Computed values

cubic cesium lithium chromate [F-43m], +1.5% biaxial strain in the (111) plane by DFT-PBE → energy relative to the unstrained structure 1.789 meV per atom, average of the two in-plane principal stresses (tension taken as positive) 0.928 GPa
CeSi [Pnma], -2% uniaxial strain along [010] by DFT-PBE → electronic density of states near the Fermi level (within about 0.2 eV) 2.801 states/eV per atom, spin polarization ratio near the Fermi energy 53.12 %, maximum local spin moment 0.644 Bohr magnetons, energy relative to the unstrained structure 2.849 meV per atom, uniaxial stress (+ tensile, − compressive) -1.997 GPa
rhombohedral KLiTa<sub>2</sub>O<sub>6</sub> [R3], +0.75% biaxial strain in the (0001) plane by DFT-r2SCAN → atomic volume 13 Å3/atom
orthorhombic CoPtNi [Imm2], +1% biaxial strain in the (001) plane by EAM (force field) → atomic volume 12 Å3/atom
tetragonal RuCo<sub>2</sub>Pd<sub>2</sub>Si<sub>10</sub> [I4mm], at 12 GPa by DFT-PBE → computed bandgap energy 0.0 eV
trigonal InAlP<sub>2</sub> [P3m1] by HSE06@PBE → computed lowest direct bandgap 1.885 eV [expt.: Al0.5In0.5P (alloy, F-43m): smallest direct gap = 2.61 eV (film, 6e+17 carriers per cm³, p-type cladding layer in laser structure, photoreflectance)]
tetragonal CuMnSb [I-4m2], +2% biaxial strain in the (100) plane by MACE-MPA-0 (machine-learned potential) → atomic volume 19 Å3/atom
B20 manganese monosilicide, -1.5% biaxial strain in the (001) plane by PET-OMat-S (machine-learned potential) → atomic volume 11 Å3/atom [expt.: unstrained MnSi (P213): volume = 11.84 Å³/atom (diffraction)]
Mg2CdHgTe4 [Cm], +1.5% biaxial strain in the (001) plane by RPBE → m<sub>e</sub>* 0.11 mₑ
monoclinic Pt<sub>4</sub>SiGe<sub>3</sub> [Pm] by MACE-MPA-0 (machine-learned potential) (remark: without LO-TO splitting) → maximum zone-center phonon frequency (no LO-TO splitting) 338 cm-1
tetragonal MgZn<sub>4</sub>O<sub>5</sub> [I-4], -2% biaxial strain in the (001) plane by DFT-PBEsol → lattice strain perpendicular to the (001) planes 2.962 %
Ga5AlP6 [Cm], -3% uniaxial strain along [010], other dimensions held by HSE06@PBE → computed lowest direct bandgap 2.514 eV